Calculated properties

| crystal | space group | experimental value | functional | cell volume per atom [Å^3/atom] |
|---|---|---|---|---|
| Sr2SiO4 | P2_1/m, #11 | - | rigid-ion Morse (force field) | 16 |
| V7Ge | I4/mmm | - | DFT (r2SCAN) | 13 |
| CoPtCu4Al | Pm | - | EAM (force field) | 13 |
| Ni2CuSn | Fm-3m | volume 13.05 Å³/atom (diffraction) | DFT-PBEsol | 13 |
| LaRhPdSi2 | I-4m2 | - | DFT (r2SCAN) | 18 |
| ordered Cd0.5Hg0.5In4Sb4Se | Cm, #8 | - | DFT (r2SCAN) | 34 |
| Cu8Li3Zn3 | C2/m, #12 | - | PET-MAD-S 1.6 (machine-learned potential) | 12 |
| La2InGe2 | P4/mbm | - | MACE-MPA-0 (machine-learned potential) | 26 |
| V4Fe4Ir5 | I4/m, #87 | - | DFT (r2SCAN) | 13 |
| BaAu2AgGa | I-4m2, #119 | - | PET-OMAD-S (machine-learned potential) | 23 |
| CdSnP2 | P-4m2, #115 | - | DFT-PBEsol | 25 |
| ordered Ba1.5Sr1.5GeO | R-3m, #166 | - | DFT (r2SCAN) | 28 |
| Ti2ZnN | P6_3/mmc, #194 | - | PET-MAD-S 1.6 (machine-learned potential) | 13 |
| PdAu2 | R-3m | - | PET-OMat-S (machine-learned potential) | 17 |
| K2CaSn2S4 | C2/m | - | r²SCAN+rVV10 | 30 |
| Ti3AuAl2 | Cmmm, #65 | - | SevenNet-l3i5 (machine-learned potential) | 16 |